PET-OMat-S (machine-learned potential) gives WNbCo6 in P4/mmm a lowest optical phonon at the zone centre (negative if imaginary) of 135.4 cm⁻¹.
GGA-PBE gives Ga2BAs3 in Imm2 (biaxial ε_∥ = -1%, (010) plane) an energy relative to the unstrained cell of 2.336 meV/atom and a mean in-plane stress, positive in tension of -1.786 GPa.
PET-OMAD-S+D3(BJ) (machine-learned potential) predicts that NaBiSSe in I41md has a lowest optical phonon at the zone centre (negative if imaginary) of -55.67 cm⁻¹.
HSE06@PBE predicts that Cd2SeTe in R3m has a computed band gap of 0.91 eV.
GGA-PBE gives W5SnSi9 in Fmm2 a volume of 14.3 Å³ per atom.
MACE-MPA-0 (machine-learned potential) predicts that Pb2HfTiO6 in P4/mmm (at 8 GPa) has a volume of 12.9 Å³ per atom.
GGA-PBEsol gives WC in P63mc a formation energy of 0.48 eV per atom. Measurements on WC (P-6m2) find a formation enthalpy of -37.7 kJ/mol (298 K).
GGA-PBEsol gives MoCoSi in F-43m a magnetic moment of 0.19 μB per atom.
GFN1-xTB (tight binding) predicts that InP in R-3m has a volume of 27.7 Å³ per atom. Experiment gives InP (F-43m) a volume of 25.27 Å³/atom (diffraction).
GGA-PBEsol gives ScGaN2 in R-3m an elastic constant C33 of 427.8 GPa and an elastic constant C44 of 83.39 GPa.
r²SCAN gives Cd2Hg3ZnTe6 in P3m1 (ordered, space group P3m1, 30% unlike pairs) a density of 6.687 g/cm³, a mean distance to the nearest neighbour of 2.794 Å, a lattice constant a of 4.595 Å and a lattice constant c of 45.03 Å.
EAM (force field) predicts that TiAg in Pm-3m has an elastic constant C11 of 121.7 GPa, an elastic constant C12 of 125.7 GPa and an elastic constant C44 of 70.58 GPa.
GGA-PBE predicts that Na2LuAgI6 in Fm-3m has a computed band gap of 1.96 eV.
GGA-PBE predicts that Cu3TeS3Cl in R3m (remark: doubtful) has a mean electronic relative permittivity of 10.13 and a long-wavelength refractive index (mean over directions) of 3.182.
rev-vdW-DF2 predicts that Sn2TiS6 in C2/m has a formation energy of -0.77 eV per atom.
GGA-PBEsol gives MnRuP2 in P21/m (-4.5% biaxial strain in (100), no Poisson relaxation) a computed band gap of 0.00 eV.